Simulation summary

crystal	space group	functional	volume per atom [Å³/atom]	lab value
CuRhMg4	#97	DFT-PBEsol	17.8	-
Al4Ga3InSb4As4	#1	DFT-PBEsol	26.5	-
Pd2WNbSi2	#11	DFT-r2SCAN	14.7	-
Pb8SeSTe6	#2	MACE-MPA-0 (machine-learned potential)	33.7	-
Al3Ag7	#25	EAM (force field)	16.9	-
GeSeTe	#12	r2SCAN+D3(BJ)	29.2	-
Hf2ZrNi	P4/mmm	DFT-PBEsol	18.5	-
Ta3Nb5Pb	Imm2	SevenNet-0 (machine-learned potential)	18.8	-
Rh2P2SeS	#4	DFT-PBEsol	15.5	-
Ga4NAsPSb	#5	DFT-r2SCAN	19.8	-
HgCd3SSe3	#38	DFT-PBEsol	27.4	-
Ga4NPAs2	#121	DFT-PBEsol	18.6	-
Pd3Ca2Sb	#194	DFT-PBEsol	19.5	-
Sn2AuPd8	#71	DFT-r2SCAN	16.6	-
Al8GaInN4P6	#8	MACE-MPA-0 (machine-learned potential)	17.0	-
Cu3AgCd2I8	C2	DFT-r2SCAN	34.5	-
Pd4PtTa2	#12	MACE-MPA-0 (machine-learned potential)	15.8	-
BaPdCuGa	R3m	DFT-r2SCAN	23.4	-
Sn3CuCo	#186	DFT-PBEsol	19.0	-
Bi2MgBaO5	#71	DFT-HSE06	14.8	-
lead iodide	#36	BEEF-vdW	48.1	PbI2 (R-3m): volume 41.84 Å³/atom (diffraction)
GaCd2AuO4	#39	SevenNet-0 (machine-learned potential)	15.8	-
W5MoAlNi	Pmm2	OFR2	14.8	-
Cu21Ir2Ag	#10	PET-MAD-S 1.6 (machine-learned potential)	12.0	-